* In2GdLu in Fm-3m, #225: DFT (PBE) volume 26.5 Å³/atom
* KCuNbN2 in P-4m2: DFT (PBEsol) volume 16.8 Å³/atom
* ordered Ga0.5Al0.5N in P3m1, #156: DFT (PBEsol) volume 10.9 Å³/atom
* ordered ZnSn0.5Ge0.5O3 in R3, #146: DFT (PBE) volume 11.2 Å³/atom
* La-123 (Cu3LaBa2O7), ε_biax = -1.6% in the (001) plane: DFT (PBEsol) volume 13.2 Å³/atom
* Zn4Sb2S in P4/mmm, #123: SevenNet-0 (machine-learned potential) volume 23.3 Å³/atom
* MgNaAs in P4/nmm, #129, under an applied pressure of 2 GPa: DFT (PBE) volume 22.5 Å³/atom; vs experimental value: MgNaAs (P4/nmm) at ambient pressure: volume = 23.18 Å³/atom (diffraction)
* Pt3IrSi4 in Pm, #6: DFT (r2SCAN) volume 14.8 Å³/atom
* ordered In0.75Ga0.25Se0.75S0.25 in P3m1, #156, ε_biax = +1% in the (0001) plane: PBE+D3(BJ) volume 27.6 Å³/atom
* HfSiO4 in P2, #3: DFT (PBEsol) volume 15.4 Å³/atom; vs experimental value: HfSiO4 (I41/amd): volume = 10.73 Å³/atom (diffraction)
* beta-InI3, ε_biax = -1.5% in the (001) plane: PET-MAD-S 1.6+D3(BJ) (machine-learned potential) volume 42.2 Å³/atom
* MoNbCN in P3m1, #156, ε_biax = +2.4% in the (0001) plane: AM05 volume 10.8 Å³/atom